[r2SCAN] Hg4STe3 (P-43m): unit-cell parameter a = 6.421 Å, density ρ = 7.634 g/cm³, mean nearest-neighbor separation = 2.706 Å
[r2SCAN] Ti2V2CN3 (Cmmm), under uniaxial strain of +1.2% in the [001] direction: unit-cell parameter a = 5.910 Å, lattice parameter b = 8.365 Å, c = 3.001 Å, density ρ = 5.633 g/cm³, mean nearest-neighbor separation = 2.061 Å, shortest Ti–neighbor distance in the first coordination shell = 2.078 Å
[HSE06+D3] Sb2Se2Te (R-3m), under uniaxial strain of -1% in the [11-20] direction: unit-cell parameter a = 4.088 Å, c = 29.80 Å, density ρ = 6.151 g/cm³, mean nearest-neighbor separation = 2.849 Å, shortest Te–neighbor distance in the first coordination shell = 3.121 Å, maximum distance from Te to its first-shell neighbors = 3.125 Å [experimental value: unstrained Sb2Se2Te (tetradymite type, R-3m): a = 4.105 Å]
[r2SCAN] NbMo2Ni (R-3m): unit-cell parameter a = 2.735 Å, c = 28.16 Å, density ρ = 9.381 g/cm³, mean nearest-neighbor separation = 2.663 Å
[r2SCAN] Ti2CoPd2Si4 (P-3m1), under uniaxial strain of -0.8% in the [11-20] direction: unit-cell parameter a = 4.029 Å, c = 9.908 Å, density ρ = 5.756 g/cm³, mean nearest-neighbor separation = 2.411 Å, shortest Ti–neighbor distance in the first coordination shell = 2.346 Å, maximum distance from Ti to its first-shell neighbors = 2.520 Å
[r2SCAN] Zr3O (P6_322): unit-cell parameter a = 5.652 Å, c = 5.197 Å, density ρ = 6.691 g/cm³, mean nearest-neighbor separation = 2.274 Å, shortest O–neighbor distance in the first coordination shell = 2.274 Å, maximum distance from O to its first-shell neighbors = 2.274 Å [experimental value: Zr3O (P6322): a = 5.617, c = 5.185 Å (powder, doped, neutron diffraction)]
[PBEsol] InAl3N3P (Cm): unit-cell parameter a = 12.58 Å, lattice parameter b = 3.318 Å, c = 6.422 Å, density ρ = 3.684 g/cm³, mean nearest-neighbor separation = 1.952 Å, angle between the a and c axes of the conventional cell = 115.3 °
[PBEsol] FeCoAs (P-62m): unit-cell parameter a = 5.894 Å, c = 3.544 Å, density ρ = 8.864 g/cm³, mean nearest-neighbor separation = 2.293 Å